Q: What does DFT-PBEsol give for As replacing P (AsP) in Be2 N3 P1 (No. 36) (1 in every 6 substituted)?
A: The theoretical maximum gap around the Fermi energy is 4.412 eV and the theoretical gap between the highest occupied and lowest unoccupied levels is 4.412 eV.

Q: What does r2SCAN+rVV10 give for Bi replacing Mg (BiMg) in Cd2 Hg1 Mg1 S4 (No. 6) (1 in every 4 substituted)?
A: The theoretical maximum gap around the Fermi energy is 1.563 eV and the theoretical gap between the highest occupied and lowest unoccupied levels is 0.000 eV.

Task: estimate the DD-r2SCANH result for a neutral missing As atom (VAs) (site 2 of 3) in Al1 As3 B1 Ga1 (No. 8) (supercell of 36 atoms).
Answer: theoretical maximum gap around the Fermi energy 0.574 eV and theoretical gap between the highest occupied and lowest unoccupied levels 0.000 eV

Task: estimate the hybrid DFT (HSE06) result for B substituting for Sn (site 2 of 3) in Sn3Ge4Si3 (Imm2) (1 in 9).
Answer: theoretical maximum gap around the Fermi energy 0.576 eV and theoretical gap between the highest occupied and lowest unoccupied levels 0.000 eV

Q: What does DD-RSH-CAM give for Fe substituting for Ga in rock-salt GaN (Fm-3m) (1 in 27) (remark: doubtful)?
A: The theoretical maximum gap around the Fermi energy is 2.302 eV, the theoretical gap between the highest occupied and lowest unoccupied levels is 2.302 eV, the total spin moment m$_{s}$ of the cell is 1 μ_B and the maximum local spin moment is 1.137 μ_B.
Experiment gives undoped GaN (P63mc) a band gap of 3.34 eV.

Q: What does HSE12s give for a neutral Te-on-Cd antisite (site 1 of 4) in Cd6SSe2Te3 (Pmm2) (24-atom cell)?
A: The theoretical maximum gap around the Fermi energy is 0.334 eV, the theoretical gap between the highest occupied and lowest unoccupied levels is 0.000 eV, the total spin moment m$_{s}$ of the cell is 0.000 μ_B and the maximum local spin moment is 0.000 μ_B.

Q: What does vdW-DF-cx give for neutral S on the P site (SP) in a sheet of Al1 P1 S1 Si1 (supercell of 48 atoms) (remark: doubtful: the cell's symmetry or starting geometry may have kept it from a lower structure)?
A: The theoretical maximum gap around the Fermi energy is 1.614 eV and the theoretical gap between the highest occupied and lowest unoccupied levels is 0.000 eV.

Q: What does hybrid DFT (HSE06) give for W substituting for As (6-fold site) in alpha-As2Te3 (C2/m) (1 in 12)?
A: The theoretical maximum gap around the Fermi energy is 0.375 eV, the theoretical gap between the highest occupied and lowest unoccupied levels is 0.375 eV, the total spin moment m$_{s}$ of the cell is 3 μ_B and the maximum local spin moment is 2.029 μ_B.
Experiment gives undoped As2Te3 (C2/m) a band gap of 1.0 eV (298 K).

Q: What does hybrid DFT (HSE06) give for RbEuAsS3 (P21/c)?
A: The theoretical maximum gap around the Fermi energy is 1.906 eV, the theoretical gap between the highest occupied and lowest unoccupied levels is 1.906 eV and the maximum local spin moment is 6.914 μ_B.
When it is measured, the band gap is 2.0 eV.

Task: estimate the hybrid DFT (HSE06) result for Pb replacing Li (PbLi) in Li2 Na2 O4 Ru1 (No. 12) (1 in every 6 substituted) (remark: not the ground state; doubtful).
Answer: theoretical maximum gap around the Fermi energy 0.682 eV

Q: What does GW (G0W0 from PBE) give for neutral Mg on the Zn site (MgZn) (site 2 of 3) in ordered Mg$_{0.5}$Zn$_{0.5}$Se (No. 8) (supercell of 24 atoms)?
A: The theoretical maximum gap around the Fermi energy is 3.205 eV and the theoretical gap between the highest occupied and lowest unoccupied levels is 3.205 eV.

Task: estimate the PBEsol0 result for Ni replacing Cd (NiCd) in cadmium silicon phosphide (CdSiP$_{2}$) (No. 122) (1 in every 10 substituted) (remark: doubtful).
Answer: theoretical maximum gap around the Fermi energy 1.638 eV
In the lab, undoped CdSiP2 (chalcopyrite, I-42d) shows a band gap of 2.2 eV (298 K).